Calculated properties

DFT (r2SCAN) run on tin lead chloride (SnPbCl₄) in P-1 (remark: without LO-TO splitting) finished: top zone-centre optical mode = 222 cm^-1
DFT (r2SCAN) run on sodium palladium oxide (Na₂Pd₃O₄) in Immm, -1% uniaxial strain along [001] (remark: without LO-TO splitting) finished: top zone-centre optical mode = 576 cm^-1
MVS run on W₂Ir₃Zn intermetallic in P4/mmm finished: average DOS within approximately ±0.2 eV of the Fermi level = 0.402 states/eV per atom
PET-OMat-S (machine-learned potential) run on Cu2Si in P4/nmm finished: minimum optical phonon frequency ω_min at the Γ point (imaginary modes negative) = 92.32 cm^-1
MS-PBEl run on In3Ga3P5Bi in Cm (remark: doubtful: it includes the strain energy of another functional's geometry) finished: formation energy = -0.18 eV atom⁻¹
DFT (r2SCAN) run on zirconium titanium nitride (ZrTi₃N₂) in Imma, at 4 GPa finished: volume = 13.0 Å^3/atom
DFT (PBEsol) run on half-Heusler ZrCoBi, -1% uniaxial strain along [110] finished: computed direct band gap = 1.712 eV
PBEsol+D3 run on Cs₂GeCl₅Br in I4mm, -0.8% uniaxial strain along [110] finished: volume = 28.2 Å^3/atom
HSE12 run on copper arsenide (Cu₂As) in Fm-3m finished: minimum optical phonon frequency ω_min at the Γ point (imaginary modes negative) = 123.9 cm^-1
DFT (r2SCAN) run on 2H-SiC in P6₃mc, +2.4% biaxial strain in the (11-20) plane finished: volume = 10.8 Å^3/atom [experiment: unstrained SiC (P63mc): volume = 10.34 Å³/atom (diffraction)]
DFT (LDA) run on Ba₂HgO₂Cl₂ in C2/m, on the lattice of Sr2HgO2Cl2 finished: computed direct band gap = 3.830 eV
Stillinger-Weber (force field) run on Hg₂ZnSeTe₂ in Cm finished: Voigt–Reuss–Hill shear modulus = 18.08 GPa, Young's modulus E in the Hill approximation = 48.42 GPa, Poisson's ratio from the Hill-averaged bulk and shear moduli = 0.339, aggregate compressional wave velocity V_P = 3.163 km s⁻¹, isotropic aggregate V_S = 1.562 km s⁻¹, Debye characteristic temperature from elastic data = 168.2 K
rVV10 run on HfSnSe₃S in Cm finished: volume = 26.0 Å^3/atom
DFT (r2SCAN) run on Nb₅Mo intermetallic in P4/mmm (remark: without LO-TO splitting) finished: top zone-centre optical mode = 236 cm^-1
DFT (PBEsol) run on Na4Sn2Se3STe2 in P1 finished: bulk modulus B_0 = 19 GPa
r2SCAN+D3(BJ) run on Pt₃TeS₅ in Cm finished: average DOS within approximately ±0.2 eV of the Fermi level = 0.073 states/eV per atom
DFT (PBEsol) run on RuIr2Zn6Pd3 in Cmmm finished: formation energy = -0.32 eV atom⁻¹
MACE-MPA-0 (machine-learned potential) run on copper cadmium aluminum sulfide (CuCdAlS₃) in Cm, +2% biaxial strain in the (001) plane (remark: without LO-TO splitting) finished: top zone-centre optical mode = 428 cm^-1
RS-DDH run on scandium gallium nitride (ScGaN₂) in P2/m, +1.2% biaxial strain in the (100) plane finished: computed direct band gap = 2.200 eV
DFT (r2SCAN) run on Ga₄PAsSb₂ in R3m finished: volume = 25.1 Å^3/atom
DFT (PBEsol) run on BaCoS₂O₈ in C2/m (remark: doubtful: the cells may differ in a second way, such as a distortion that only some of them made, so their differences needn't come from the stated change; without LO-TO splitting) finished: top zone-centre optical mode = 1210 cm^-1
HISS run on molybdenum nitride (Mo₂N) in R-3m finished: volume = 11.6 Å^3/atom [experiment: Mo2N (I41/amd): volume = 11.76 Å³/atom (diffraction)]
hybrid DFT (HSE06) run on rutile VO₂ in P4₂/mnm, +1.5% biaxial strain in the (110) plane finished: volume = 10.0 Å^3/atom [experiment: unstrained VO2 (P42/mnm): volume = 9.77 Å³/atom (diffraction)]
DFT (LDA) run on ZnSn₂ intermetallic in C2/m (remark: without LO-TO splitting) finished: top zone-centre optical mode = 147 cm^-1
DFT (r2SCAN) run on SrNi₃ intermetallic in R-3m finished: elastic tensor component C13 = 20.38 GPa, elastic tensor component C33 = 137.0 GPa, elastic tensor component C44 = 13.34 GPa, Poisson's ratio from the Hill-averaged bulk and shear moduli = 0.304
DFT (LDA) run on Ga₂TeS in P6₃mc, at 4 GPa (remark: doubtful: the gap is so narrow that the bands may be crossed or inverted) finished: computed bandgap energy = 0.13 eV
PET-OMAD-S (machine-learned potential) run on magnesium lead sulfide (Mg₂PbS₃) in P-3m1, -1% biaxial strain in the (0001) plane finished: average κ_L at 300 K = 2.562 W/m-K, κ_L (⊥ c, 300 K) = 2.786 W/m-K, phonon thermal conductivity along the c-axis at 300 K = 2.113 W/m-K, isotopically pure lattice thermal conductivity κ_pure at 300 K, averaged over x, y and z = 2.580 W/m-K
DFT (r2SCAN) run on Sc2MnIr2Sn in P-3m1 finished: volume = 17.3 Å^3/atom
DFT (r2SCAN) run on yttrium erbium carbide (YErC₄) in Cmmm, on the lattice of LaYC4 (remark: doubtful: the cell isn't fully relaxed) finished: average DOS within approximately ±0.2 eV of the Fermi level = 0.646 states/eV per atom, degree of spin polarisation around E_F = -59.54 %, max. atomic spin moment m_s = 2.663 μB
vdW-DF3-opt2 run on tin oxide (SnO₂) in Ibam finished: computed bandgap energy = 1.16 eV [experiment: SnO2 (rutile, P42/mnm): band gap = 3.7 eV]
hybrid DFT (HSE06) run on BePb₄SSe₄ in R3m finished: computed bandgap energy = 1.14 eV
PET-OMAD-S (machine-learned potential) run on BaHSBr in P6₃mc finished: volume = 28.6 Å^3/atom